First-principles data

compound  space group  case  method  remark  result  lab value
SnNbO3F  P21/c  -  hybrid DFT (HSE06)  -  net magnetic moment 0.00 μB per atom  -
Ba(VO)2F8·H2O  Fdd2  start: r²SCAN  derived from DFT (r²SCAN)  -  band gap of the r2SCAN run from which G0W0 starts 2.95 eV  -
InRuO3  P-1  -  DFT (r2SCAN)  the magnetic order is undecided  net magnetic moment 0.20 μB per atom  -
Cr2GaC  P63/mmc  -  DFT (r2SCAN)  -  bulk modulus 144 GPa  Cr2GaC (MAX 211): bulk modulus = 188 GPa (anvil cell compression)
cotunnite-type ZrO2  Pnma  -  DFT (PBEsol)  -  formation energy -3.45 eV per atom  ZrO2 (phase not stated): formation enthalpy = -1097.5 kJ/mol, or -3.7916 eV/atom (298 K)
β-Ca<sub>2</sub>SiO<sub>4</sub>  P2<sub>1</sub>/c  -  DFT (r2SCAN)  -  calculated band gap 5.64 eV  -
TaAl  Fd-3m  -  r²SCAN+rVV10  -  volume 16.5 Å³ per atom  -
CuNiF8  Imm2  -  hybrid DFT (HSE06)  -  calculated least direct gap 1.29 eV  -
FeInHf<sub>2</sub>O<sub>6</sub>  P2<sub>1</sub>/c  -  r²SCAN+U  -  density 8.11 g/cm³; energy above competing phases 73 meV/atom  -
yttrium bismuth cobalt oxide (YBiCoO6)  P21/c  -  r²SCAN+U+rVV10  -  calculated least direct gap 0.93 eV  -
MnV2O5  C2/c  -  r²SCAN+U  -  net magnetic moment 0.00 μB per atom  -
Mn<sub>3</sub>RuSi<sub>4</sub>  R3  -  DFT (r2SCAN)  -  net magnetic moment 0.88 μB per atom  -
TiTa<sub>3</sub>N<sub>6</sub>  C2/m  -  DFT (r2SCAN)  -  formation energy -1.37 eV per atom  -
PdCuC  P-1  -  DFT (r2SCAN)  -  density 8.55 g/cm³; energy above competing phases 95 meV/atom; cohesive energy 5.19 eV/atom; states at Fermi level 0.28 per eV per atom  -
Mn<sub>2</sub>Be(111) surface  I4/mcm  -  DFT (r2SCAN)  -  work function 4.12 eV  -
cubic ZrOS  -  -  hybrid DFT (HSE06)  -  calculated band gap 3.52 eV  -
ScZrTa<sub>3</sub>C<sub>5</sub>(110) surface  I4mm  -  DFT (r2SCAN)  -  work function 3.57 eV  -
FeInO<sub>3</sub>  Pnma  -  hybrid DFT (HSE06)  -  calculated band gap 2.99 eV  -
MnCu<sub>2</sub>  P-3m1  -  DFT (r2SCAN)  -  largest atomic moment 3.58 μB; magnetisation 0.00 T; size of the spin polarisation at Fermi level 0.00 %; lead of parallel spins over the best other order -225 meV per magnetic atom  -
NbPdS<sub>3</sub>  C2/c  -  r²SCAN+rVV10  -  volume 18.8 Å³ per atom  -
ZrMn<sub>4</sub>Si<sub>2</sub>(001) surface  P4<sub>2</sub>/mnm  -  DFT (r2SCAN)  -  surface energy 2.08 J/m²  -
Ag<sub>3</sub>Sn<sub>7</sub>  Im-3m  -  r²SCAN+rVV10  -  net magnetic moment 0.00 μB per atom  -
ZrNb<sub>2</sub>Fe<sub>4</sub>Si  R3m  -  DFT (PBEsol)  -  density 8.13 g/cm³; energy above competing phases 46 meV/atom; states at Fermi level 0.97 per eV per atom  -
D03 Fe3Ga  Fm-3m  compare: structure  DFT (LDA)  -  volume in LDA 10.94 Å³ per atom; formation energy in LDA -0.012 eV per atom; largest moment on an atom in LDA 2.29 μB  Fe3Ga (Pm-3m): volume = 12.45 Å³/atom (diffraction)
TlMg<sub>2</sub>OsO<sub>6</sub>  R3  -  hybrid DFT (HSE06)  -  calculated band gap 1.94 eV  -
YScO<sub>2</sub>(O<sub>2</sub>)  Cm  -  DFT (r2SCAN)  -  calculated least direct gap 4.15 eV  -
TiFeNiAl  F-43m  -  DFT (r2SCAN)  -  density 6.29 g/cm³; energy above competing phases -4 meV/atom; cohesive energy 4.88 eV/atom; states at Fermi level 0.41 per eV per atom  -
YZr<sub>4</sub>O<sub>9</sub>  P1  -  DFT (r2SCAN)  the magnetic order is undecided  net magnetic moment 0.07 μB per atom  -
SrI<sub>2</sub>  Pbca  -  hybrid DFT (HSE06)  -  calculated least direct gap 4.94 eV  -
Na<sub>3</sub>BI<sub>6</sub>(001) surface  C2/m  -  DFT (r2SCAN)  -  surface energy 0.03 J/m²  -
MgPdC  P-3  -  DFT (r2SCAN)  -  density 5.83 g/cm³; energy above competing phases 59 meV/atom; cohesive energy 4.89 eV/atom; states at Fermi level 0.27 per eV per atom  -
MgScVS<sub>4</sub>  Cm  -  r²SCAN+rVV10  -  volume 19.1 Å³ per atom  -